First-principles data

pyrite PdSe2 (010) surface, 6.3 Å slab by DFT-PBE (remark: doubtful: it includes the strain energy of another functional's geometry) → surface energy γ 0.0 J/m²
BaCaZrTiO6 in F-43m, no. 216 by DFT-PBEsol → cell volume per atom 13 A^3/atom
Cu3Sn (10-10) surface in P63/mmc, no. 194, 9.7 Å slab by DFT-PBE → calculated electronic band gap 0.0 eV [observed: bulk Cu3Sn (phase not stated): band gap = 0 eV (a metal, no gap)]
In5P2As3 in C2, no. 5 by DFT-PBEsol → calculated electronic band gap 0.0 eV [observed: In5P2As3 (alloy, F-43m): band gap = 0.79 eV (film, 77 K, photoluminescence)]
LaCuOSe in P4/nmm by DFT-PBE → lattice constant a 4.075 Å, c-axis lattice parameter 8.855 Å [observed: a = 4.066, c = 8.812 Å]
M'-LuTaO4 (010) surface, 10.8 Å slab by DFT-PBEsol → surface energy γ 0.7 J/m²
SnSeS (110) surface in Imma, no. 74, 10.8 Å slab by DFT (LDA) → CBM depth below vacuum 5.6 eV
In4GaP3Sb2 in R3m, no. 160 by PET-MAD-S 1.6 (machine-learned potential) → G_VRH 25.43 GPa, VRH-averaged elastic modulus E 65.91 GPa, C11 86.64 GPa, C12 35.39 GPa, C13 33.31 GPa, C33 109.9 GPa
NaCoOTe (11-20) surface in R3m, no. 160, 9.8 Å slab by DFT-r2SCAN (remark: doubtful: the cells may differ in a second way, such as a distortion that only some of them made, so their differences needn't come from the stated change) → ionisation energy 4.0 eV
ZrMo2N3 in Cmc21 by BLYP (remark: doubtful: it includes the strain energy of another functional's geometry) → formation energy from the elements -0.9 eV/atom
HfS2 (110) surface in I-42d, no. 122, 5.8 Å slab by DFT-PBEsol (remark: doubtful: the cells may differ in a second way, such as a distortion that only some of them made, so their differences needn't come from the stated change) → CBM depth below vacuum 4.8 eV
Zr2TiSe6, sheet by DFT-PBE → highest Γ-point phonon frequency of the simulation cell 263.3 1/cm
HfTi2VO8 in Cm by DFT (LDA) → largest local spin magnetic moment μ_spin 0.646 μB
rock-salt CdS by PET-MAD-S 1.6 (machine-learned potential) → cell volume per atom 20 A^3/atom [observed: CdS (F-43m): volume = 24.81 Å³/atom (diffraction)]
VO2, (100) surface slab, thickness of about 9 Å, with substitution of the outermost O by Se by DFT-PBEsol → vacuum work function 5.2 eV
Mo6SbS8 in R-3 by DFT-PBE → density of states N(E) averaged over approximately EF ± 0.4 eV 0.386 states/eV per atom
GaAlSb2 in R3m, (11-20) surface, 4.4 Å film by DFT-PBEsol (remark: doubtful: it includes the strain energy of another functional's geometry) → surface energy γ 0.5 J/m²
orthorhombic GeS, atomically thin sheet, number of layers: 2 by DFT (LDA) → harmonic average of the effective mass of holes over crystal directions 1.390 m₀
alpha-Si3N4 in P31c, Ga substituting for Si (site 1 of 2), 1 in 12 by PBE+D3(BJ) (remark: doubtful) → total spin moment per cell 0.489 μB, largest local spin magnetic moment μ_spin 0.054 μB
NbWS3Se, atomically thin sheet by DFT-r2SCAN → density of states N(E) averaged over approximately EF ± 0.4 eV 0.398 states/eV per atom
LaYTa2O8 in P2, W substituting for Ta (site 1 of 2), 1 in 4 by DFT-PBEsol → lattice constant a 5.189 Å, b-axis lattice constant 5.539 Å, c-axis lattice parameter 5.388 Å, average distance from the dopant site to its 6 nearest neighbors 2.009 Å, relative change in mean atomic volume -0.250 %
Mg3S2Se in C2/m, no. 12, Br_S center, +2% biaxial strain in the (11-20) plane (cubic {110}), 1 in 8 substituted by DFT (LDA) → calculated largest eigenvalue gap in the neighborhood of the Fermi level 1.722 eV, calculated E_LUMO − E_HOMO 0.000 eV
In2Ga2AlP5 in Cm by DFT-PBEsol → lattice constant a 6.881 Å, b-axis lattice constant 3.973 Å, c-axis lattice parameter 16.42 Å
Ba2ScTaO6 in Amm2, no. 38 by DFT-PBE → lattice constant a 8.393 Å, b-axis lattice constant 5.877 Å, c-axis lattice parameter 5.888 Å